DFT results

1. ordered ZrAs0.25P0.75 in Pm-3m, No. 221: PBEsol calculated band gap 0.00 eV
2. cubic cesium manganese chloride, biaxially strained by +3% in the (001) plane: PBEsol calculated band gap 2.44 eV
3. Sc5In3 in Cmmm: r2SCAN-L calculated band gap 0.00 eV
4. Hf4CoNi3Si4 in Pmm2, No. 25, using the V4CoNi3Si4 cell parameters: HSE06 calculated band gap 0.00 eV
5. Sc3Pt2In in P4/mmm, No. 123: HSE06 calculated band gap 0.00 eV
6. Fe7Ni2 in P-31m, No. 162: r2SCAN+rVV10 calculated band gap 0.00 eV
7. NCl in P-1, No. 2: DD-RSH-CAM calculated band gap 7.44 eV
8. LiPt3 in Pm-3m, No. 221: rVV10+U+SOC calculated band gap 0.00 eV
9. Na2Sb2SeS3 in Pm, No. 6: HSE06 calculated band gap 1.54 eV
10. HgZn6Se7 in R3m: HSE06 calculated band gap 1.32 eV
11. Nb4Mo3Ni2 in P-3m1, No. 164: optB86b-vdW calculated band gap 0.00 eV
12. Mo2O2ICl7 in P1, at 2 GPa: HLE17 calculated band gap 0.53 eV
13. FeIr6Al in P4/mmm, No. 123, moments aligned in the same direction: LDA calculated band gap 0.00 eV
14. BaCuZn2 in Cmcm, No. 63: HSE06 calculated band gap 0.00 eV
15. Ni4Pt4Cu in I4/mmm, -3% biaxial strain in the (110) plane: PBEsol+DMFT calculated band gap 0.00 eV
16. ordered Ta0.25Nb0.75B in Pm-3m, No. 221: PBEsol calculated band gap 0.00 eV
17. cesium lead bromide in P4/mbm, No. 127, ε_[100] = -1%, uniaxial: r2SCANh calculated band gap 2.70 eV
18. Ca6SnSiO2 in Fm-3m: HSE06 calculated band gap 0.45 eV
19. In2Al2BP5 in Cm, No. 8, biaxially strained by +2.4% in the (010) plane: HSE06 calculated band gap 1.52 eV
20. BaBi2 in Cmcm, No. 63: HSE06 calculated band gap 0.00 eV
21. GeH2ClI in Pna21, No. 33, pressurized to 6 GPa: HSE06+D3 calculated band gap 4.21 eV
22. Sr6CSeCl6 in P4/mmm, No. 123, using the Sr6CTeCl6 cell parameters: r2SCAN0 calculated band gap 0.96 eV
23. C7H4F2Se in P21/m, No. 11, pressurized to 1 GPa: HISS+SOC calculated band gap 1.87 eV
24. Ba2PtNiS6 in Fm-3m, No. 225, pressurized to 3 GPa: PBEsol+DMFT calculated band gap 0.00 eV
25. orthorhombic SrCuO2, ε_[001] = -3.6%, uniaxial: LDA calculated band gap 0.00 eV; vs experiment: unstrained SrCuO2 (Cmcm): band gap = 1.42 eV (single crystal, 300 K, polarized absorption)
26. Ba2HfBiO6 in P21/c, No. 14, using the Sr2HfBiO6 cell parameters: mBEEF calculated band gap 0.00 eV
27. Ni5Cu2Sn in I4/mmm, No. 139: PBEsol calculated band gap 0.00 eV
28. Ca4Co3Ir3Pb2 in R-3m, +3% biaxial strain in the (0001) plane: PBEsol calculated band gap 0.00 eV
29. Li7Al in P-1, No. 2, using the Ag7Al cell parameters: r2SCAN+SOC calculated band gap 0.00 eV
30. AgNi7 in R-3m: PBEsol calculated band gap 0.00 eV
31. K2ZrTiO6 in Cm, No. 8, ε_[100] = +1.6%, uniaxial: DD-r2SCANH calculated band gap 4.87 eV
32. Lu2Co3NiSi4 in Ibam, No. 72, Ibam ordered phase, 25% dissimilar pairs: HISS calculated band gap 0.00 eV